## Ba2ScSbO6 (Fm-3m, No. 225)
HSE06 results
calculated smallest direct band-gap energy Eg,dir: 5.40 eV
calculated SOC-corrected band gap: 5.35 eV
expt.: band gap = 4.2 eV (powder, diffuse reflectance)

## CsIr(SO4)2 (P-3, No. 147)
HSE06 results
calculated smallest direct band-gap energy Eg,dir: 4.42 eV
calculated SOC-corrected band gap: 4.30 eV
density: 4.67 g cm⁻³
signed distance to the hull of all other phases (positive above): -29 meV/atom